Ti2Fe3S4 (space group Cm)
functional: PBEsol
volume per atom: 14 A^3/atom

InN (space group P6̄m2, No. 187)
functional: MS-B86bl
volume per atom: 13 A^3/atom
experimental value: InN (P63mc): volume = 15.39 Å³/atom (diffraction)

SiGeO4 (space group P1)
functional: r2SCAN
volume per atom: 13 A^3/atom

NbIr₅Al₄ (space group P4/mmm, No. 123)
functional: r2SCAN
volume per atom: 14 A^3/atom

MgBiSbF8 (space group Cm)
functional: LDA
volume per atom: 14 A^3/atom

ordered ScTe₀.₅S₀.₅ (space group R3m, No. 160)
functional: LDA
volume per atom: 20 A^3/atom

HfSn₂Se₅Te (space group Cm, No. 8)
functional: r2SCAN+rVV10
volume per atom: 27 A^3/atom

HfFe₅ (space group Cmmm, No. 65)
functional: r2SCAN
volume per atom: 13 A^3/atom

LaHgHfAs₃ (space group P2₁/m, No. 11)
functional: MACE-MPA-0 (machine-learned potential)
volume per atom: 24 A^3/atom

Y₅ScWO₁₂ (space group P1, No. 1)
functional: PET-MAD-S 1.6 (machine-learned potential)
volume per atom: 13 A^3/atom

HfTaB₄ (space group Pmmm, No. 47)
functional: HSE06
volume per atom: 9 A^3/atom

Y₆Cu₂AlIn₃ (space group I4mm, No. 107)
functional: HISS
volume per atom: 24 A^3/atom